Simulation summary

| Formula | Space group | System | Functional | Remark | Computed band gap [eV] | experiment |
|---|---|---|---|---|---|---|
| Cs2TiF4Cl2 | C2/m | P = 3 GPa | HSE06 | - | 4.80 | - |
| Sc2AlN3 | I4/mmm | +0.75% uniaxial strain along [001] | BLYP | - | 0.42 | - |
| CaZr2Pt2 | I4/mmm | - | HISS | - | 0.00 | - |
| rock-salt gallium telluride | - | biaxially strained by +1.5% in the (001) plane | GGA-PBEsol | - | 0.00 | unstrained GaTe (layered, C2/m): band gap 1.8 eV (0 K) |
| Ca3PbF8 | Pm-3m | biaxially strained by -0.8% in the (001) plane | B3PW91 | - | 6.83 | - |
| CoAsO4 | C2/m | - | LDA+U | - | 2.55 | - |
| BaBeAsH | P3m1 | - | GW (G0W0@HSE06) | - | 2.44 | - |
| HfAuAl | P-62m | - | SCAN | - | 0.00 | - |
| tetragonal zirconia | - | +2% (100) biaxial strain, out-of-plane dimension fixed | HSE06 | - | 5.64 | unstrained ZrO2 (tetragonal, P42/nmc): band gap 5.8 eV |
| GeHfO4 | Cmmm | - | CAM-B3LYP | - | 6.53 | - |
| CdGaAsS | R3m | - | BEEF-vdW | - | 0.27 | - |
| Sc2MgO4 | R3m | - | HSE06 | - | 4.59 | - |
| shcherbinaite (vanadium pentoxide) | - | biaxially strained by +1.5% in the (100) plane | PBEsol0 | - | 4.23 | unstrained V2O5 (orthorhombic layered (Pmmn)): optical gap 2.38 eV (optical reflectance) |
| Ga2S2Te | R3m | - | HSE06 | - | 0.00 | - |
| 1T-hafnium disulfide | - | - | HSEsol | - | 1.74 | band gap 1.96 eV (n-type) |
| YGaF6 | Fm-3m | biaxially strained by -2% in the (001) plane | DD-r2SCANH | - | 13.24 | - |
| black P | Cmce | - | LDA (VWN) | - | 0.00 | band gap 0.33 eV (black phosphorus (orthorhombic), 4.4 K, scanning tunneling spectroscopy) |
| SnSiS2Se2 | C2 | at the lattice parameters of GeSiS2Se2 | HSE06 | - | 2.76 | - |
| Co4Al3Ge | P4/mmm | - | HISS | - | 0.00 | - |
| AuAgO2 | Pmna | - | LDA | - | 0.00 | - |
| TaMoCo6 | P4/mmm | - | r²SCAN | - | 0.00 | - |
| ScAu3Al2 | P4/mmm | - | r²SCAN | - | 0.00 | - |
| MgScZr | P4/nmm | - | GGA-PBEsol | - | 0.00 | - |
| CdZn2Se2Te | P3m1 | - | HSE06 | - | 0.75 | - |
| L12 FePt3 | Pm-3m | +1.6% biaxial strain in the (001) plane | HSE06 | not the ground state | 0.00 | - |
| YNiHgGe2 | I-4m2 | biaxially strained by +1.5% in the (001) plane | HISS | - | 0.00 | - |
| germanium disulfide | P3_121 | biaxially strained by -0.75% in the (0001) plane | HISS | - | 3.56 | unstrained GeS2 (amorphous): optical gap 3.07 eV (298 K, Tauc gap) |
| w-boron nitride | - | - | MN15-L | - | 5.54 | BN (hexagonal, P63/mmc): band gap 6.4 eV (approximate) |
| monocalcium aluminate | P2_1/m | +1.6% (001) biaxial strain, out-of-plane dimension fixed | HLE17 | - | 6.32 | - |
| RuRh | I4_1/amd | - | HSE12s+SOC | - | 0.00 | - |
| FeCo5 | P-62m | - | HSE06 | doubtful: the cell isn't fully relaxed | 0.00 | - |
| Mo3S2Se4 | P-3m1 | - | HSE12s | - | 0.00 | - |